Simulation summary

Measurements on unstrained V3Pb (Pm-3n) find a volume of 15.04 Å³/atom (diffraction). With GGA-PBE, we obtain for A15 V₃Pb [Pm3̄n, No. 223] ([111] axis strained uniaxially by -1.6%) a mean atomic volume of 15.8 Å³ per atom.
With GGA-PBEsol, we obtain for a sheet of MoReTe₄ (uniaxially strained by +2.4% along a shortest lattice vector) an in-plane transverse strain of -0.961 %.
Calculations on monoclinic InGa₂Al₃N₆ [Cm, No. 8] ([001] axis strained uniaxially by -0.5%) with LDA yield a calculated electronic band gap of 2.09 eV.
With LDA, we obtain for tetragonal BaCoHfO₄ [I4mm, No. 107] a calculated electronic band gap of 0.00 eV.
With r²SCAN, we obtain for BaPbZr2O6 [Amm2] a calculated electronic band gap of 3.99 eV.
In the lab, unstrained CuMnO2 (C2/m) shows a volume of 11.38 Å³/atom (diffraction). Calculations on monoclinic CuMnO₂ [C2/m, No. 12] ([010] axis strained uniaxially by -0.75%) with SevenNet-l3i5 (machine-learned potential) yield a mean atomic volume of 12.1 Å³ per atom.
With MACE-MPA-0 (machine-learned potential), we obtain for tetragonal Mn₂CoCuSb₂ [P4̄m2, No. 115] a bulk modulus B of 86 GPa.
With GGA-PBE, we obtain for rhombohedral Li₂TaSbO₆ [R3, No. 146] a hole conductivity effective mass (directional harmonic mean) of 3.876 mₑ.
Calculations on cubic VFeBi [F4̄3m, No. 216] with PET-OMat-S (machine-learned potential) yield a VRH shear modulus G of 25.42 GPa, a Young's modulus (Voigt–Reuss–Hill average) of 72.02 GPa, an elastic constant C11 of 239.1 GPa, an elastic constant C12 of 96.62 GPa, an elastic constant C44 of 10.55 GPa and a Poisson's ratio νH in the Hill approximation of 0.417.
Calculations on monoclinic SbGaSe₂Te [C2/m, No. 12] (+2% (100) biaxial strain) with PBE+D3(BJ) (remark: doubtful) yield a strain-induced change in total energy of 4.531 meV per atom.
Calculations on monoclinic Sn₂SiGe₇C₁₀ [C2, No. 5] (sheared by +1.5% between the [100] and [001] axes) with PET-OMat-S+D3(BJ) (machine-learned potential) yield a strain-induced change in total energy of 1.669 meV per atom and a shear stress τ of 2.687 GPa.
Calculations on CaSc2Si2O8 [P-3c1] with GGA-PBE yield an average electron effective mass of 0.56 mₑ.
With PET-OMat-S (machine-learned potential), we obtain for Pb3Cd3S2Se4 [P4mm] (-1.6% biaxial strain in the (110) plane) a strain-induced change in total energy of 5.490 meV per atom and a mean in-plane normal stress in the tension-positive convention of -2.155 GPa.
Calculations on hexagonal MnBC [P6̄m2, No. 187] with MACE-MPA-0 (machine-learned potential) yield a formation energy of -0.02 eV atom⁻¹.
Calculations on a sheet of tungsten disulfide (+1% equibiaxial in-plane strain) with GGA-PBEsol yield an E_vac − EF of 5.66 eV.
Calculations on rhombohedral MnCo₃PbGa₃ [R3, No. 146] (+2% (0001) biaxial strain) with PW91 yield a density of electronic states g(E) within roughly 0.2 eV on either side of the Fermi level of 0.553 states/eV per atom, a spin polarization near the Fermi level of -16.24 % and a maximum spin magnetic moment on a single atom of 3.099 μ_B.